{"formula": "L12 scandium trialuminide", "sg": "Pm-3m", "xc": "DFT-PBE", "volume [Å^3/atom]": 17.3}
{"formula": "NbIr", "sg": "P4/mmm", "xc": "LAK", "volume [Å^3/atom]": 16.3, "experimental value": "volume = 15.67 Å³/atom (diffraction)"}
{"formula": "Be4B (tetraberyllium boride)", "sg": "P4/nmm", "xc": "HSEsol", "volume [Å^3/atom]": 7.8, "experimental value": "volume = 8.00 Å³/atom (diffraction)"}
{"formula": "Tl4CdI6", "sg": "P4/mnc", "xc": "OFR2", "volume [Å^3/atom]": 36.1, "experimental value": "volume = 37.19 Å³/atom (293 K, diffraction)"}
{"formula": "CsCl-type LaAg", "xc": "revPBE+D3", "volume [Å^3/atom]": 26.3, "experimental value": "volume = 26.58 Å³/atom (diffraction)"}
{"formula": "KH3Se2O6", "sg": "Pbcn", "xc": "rVV10", "volume [Å^3/atom]": 13.1}
{"formula": "Ruddlesden–Popper Sr3Ti2O7", "xc": "rev-vdW-DF2", "volume [Å^3/atom]": 12.9, "experimental value": "volume = 12.92 Å³/atom (diffraction)"}
{"formula": "green phase BaSm2CuO5", "xc": "r²SCAN+D4", "volume [Å^3/atom]": 14.3, "experimental value": "volume = 14.42 Å³/atom (diffraction)"}
{"formula": "beta-lead(IV) oxide", "sg": "P4_2/mnm", "xc": "optB86b-vdW", "volume [Å^3/atom]": 14.5, "experimental value": "volume = 13.88 Å³/atom (diffraction)"}
{"formula": "tetragonal molybdenum disilicide", "xc": "PBE+D3", "volume [Å^3/atom]": 13.1, "experimental value": "volume = 13.42 Å³/atom (diffraction)"}
{"formula": "α-manganese(II) sulfide", "sg": "Fm-3m", "xc": "revPBE+D3", "remark": "D3 may have made this false", "volume [Å^3/atom]": 15.9, "experimental value": "volume = 17.82 Å³/atom (diffraction)"}
{"formula": "L21 Ni2VGa", "xc": "DFT-PBEsol", "volume [Å^3/atom]": 11.7, "experimental value": "volume = 12.23 Å³/atom (diffraction)"}
{"formula": "ZrB12 (zirconium dodecaboride)", "sg": "Fm-3m", "xc": "LAK", "volume [Å^3/atom]": 7.8, "experimental value": "volume = 7.81 Å³/atom (140 K, diffraction)"}
{"formula": "paraelectric SbSI", "sg": "Pnma", "xc": "revPBE", "remark": "it relaxed far from the starting structure", "volume [Å^3/atom]": 52.2, "experimental value": "volume = 29.49 Å³/atom (diffraction)"}
{"formula": "rhombohedral antimony triiodide", "sg": "R-3", "xc": "vdW-DF3-opt2", "volume [Å^3/atom]": 40.5, "experimental value": "volume = 42.20 Å³/atom (diffraction)"}
{"formula": "AlB2-type LuB2", "sg": "P6/mmm", "xc": "DFT (r2SCAN)", "volume [Å^3/atom]": 11.2, "experimental value": "volume = 11.26 Å³/atom (diffraction)"}
{"formula": "phenakite-type lithium tetrafluoroberyllate", "xc": "LAK", "volume [Å^3/atom]": 10.6, "experimental value": "volume = 10.82 Å³/atom (diffraction)"}
{"formula": "NaYbS2", "sg": "R-3m", "xc": "r²SCAN0", "volume [Å^3/atom]": 21.8, "experimental value": "volume = 22.07 Å³/atom (diffraction)"}
{"formula": "NbSbO4", "sg": "Pna21", "xc": "DFT (r2SCAN)", "volume [Å^3/atom]": 13.6, "experimental value": "volume = 13.47 Å³/atom (diffraction)"}
{"formula": "CsAg5Te3", "sg": "P42/mnm", "xc": "DFT (LDA)", "volume [Å^3/atom]": 25.0, "experimental value": "volume = 27.51 Å³/atom (diffraction)"}
{"formula": "Ruddlesden-Popper Ba3Zr2S7", "sg": "P4_2/mnm", "xc": "hybrid DFT (HSE06)", "volume [Å^3/atom]": 26.7, "experimental value": "volume = 26.32 Å³/atom (153 K, diffraction)"}
{"formula": "iridarsenite (IrAs2)", "sg": "P21/c", "xc": "DFT-PBEsol", "volume [Å^3/atom]": 17.4, "experimental value": "volume = 17.34 Å³/atom (diffraction)"}
{"formula": "β-NbPt3", "xc": "hybrid DFT (HSE06)", "volume [Å^3/atom]": 15.5, "experimental value": "volume = 15.35 Å³/atom (diffraction)"}
{"formula": "CeOs4P12", "sg": "Im-3", "xc": "r²SCAN+D3", "volume [Å^3/atom]": 15.4}